{"formula": "HgCdS2", "sg": "#160", "xc": "r2SCAN+rVV10", "V/N [Å³/atom]": 25.3}
{"formula": "V3O5", "sg": "#63", "lab value": "V3O5 (P2/c): density = 4.73 g/cm³", "xc": "r²SCAN", "crystal density [g cm⁻³]": 4.39, "signed distance to the hull of all other phases (positive above) [meV per atom]": 21, "atomisation energy per atom [eV per atom]": 6.18, "D(EF) [per eV per atom]": 0.24}
{"formula": "Re3N", "sg": "#187", "xc": "r²SCAN", "magnetic moment per atom [μB per atom]": 0.00}
{"formula": "Zr6BeAs2", "sg": "#189", "xc": "r²SCAN", "V/N [Å³/atom]": 19.4}
{"formula": "CoFeCrO4", "sg": "Imma", "xc": "r2SCAN+U", "E(lowest non-FM order) − E(FM) [meV per magnetic atom]": -148}
{"formula": "SrAl2Sn2", "sg": "#164", "xc": "r²SCAN", "V/N [Å³/atom]": 28.1}
{"formula": "La3SnSe3", "sg": "#5", "xc": "r2SCAN+rVV10", "V/N [Å³/atom]": 28.1}
{"formula": "La2Al3I12Br3", "sg": "#146", "xc": "HSE", "calculated smallest direct band-gap energy Eg,dir [eV]": 3.90}
{"formula": "Ba2SrWO6", "sg": "I4/m", "xc": "r²SCAN", "magnetic moment per atom [μB per atom]": 0.00}
{"formula": "CsSiCl3", "sg": "#160", "xc": "r²SCAN", "crystal density [g cm⁻³]": 2.69, "atomisation energy per atom [eV per atom]": 3.31}
{"formula": "MnF2", "sg": "#227", "lab value": "MnF2 (rutile, P42/mnm): ordered moment = 5 μB (for Mn)", "xc": "r2SCAN+U", "maximum magnetic moment on an individual atom [μB]": 4.08, "net magnetization [T]": 0.00, "E(lowest non-FM order) − E(FM) [meV per magnetic atom]": -29}
{"formula": "BaSrSnO4", "sg": "#12", "xc": "r²SCAN", "crystal density [g cm⁻³]": 6.17, "signed distance to the hull of all other phases (positive above) [meV per atom]": 14, "atomisation energy per atom [eV per atom]": 5.25}
{"formula": "Ni6Si2As", "sg": "#189", "xc": "GGA-PBE", "G-modulus [GPa]": 58.4, "Young modulus [GPa]": 158}
{"formula": "NpCoP", "sg": "#187", "xc": "the Hubbard-I limit (on PBEsol, with multiplets scaled as the lanthanides' are)", "valency of the f-element ion within the Hubbard-I approximation": 3, "energy to transfer an electron from the valence band to the f shell (Hubbard-I) [eV]": 3.9}
{"formula": "Mo2CH", "sg": "#164", "xc": "r²SCAN", "bulk modulus B0 [GPa]": 270}
{"formula": "BaSb2O6", "sg": "#193", "lab value": "BaSb2O6 (P-31m): volume = 15.59 Å³/atom (294 K, diffraction)", "xc": "r²SCAN", "V/N [Å³/atom]": 15.8}